At the r2SCAN meta-GGA level, Heusler AlHfPd2 shows a G of 22 GPa and a Young's modulus E of 64 GPa.
At the r2SCAN+rVV10 level, RuBi24As7S48 (P1, triclinic) shows a cell volume per atom of 25.2 Å³ per atom.
At the r2SCAN meta-GGA level, fresnoite (TiBa2Si2O8) shows a hole self-trapping energy of 0.80 eV and a self-trapped hole (STH) level above Ev of 2.08 eV.
According to r2SCAN meta-GGA, Li6Hg2O (Fm-3m) has an elongation of the Wulff shape of 1, an ECS flatness of 1, a fractional area of the dominant set of symmetry-equivalent faces on the Wulff polyhedron of 54 %, an average surface energy of the equilibrium crystal shape of 0.542 J/m^2, a formation energy at a particle size of 5 nm of -0.757 eV/atom and a Wulff crystal sphericity of 0.96.
At the r2SCAN+rVV10 level, CdGaAsS (R3m) shows a me* of 0.09 m_0.
At the r2SCAN meta-GGA level, Os in dilute solid solution in Hf6N (P-31m, trigonal) shows a ΔH_sol(Os) of 1.12 eV, an enthalpy of dissolution per Os atom at saturation of 2.66 eV and a ΔV per Os atom of -10.1 Å³.
At the r2SCAN+rVV10 level, the ScBiO4 (11-1) surface (P2/c, monoclinic) shows a surface energy of 1.38 J/m^2.
At the HSE06 hybrid DFT level, Al2SrO4 (Pnma, orthorhombic) shows a calculated bandgap of 6.27 eV. Measurements on Al2SrO4 (P21) find a band gap of 6.5 eV.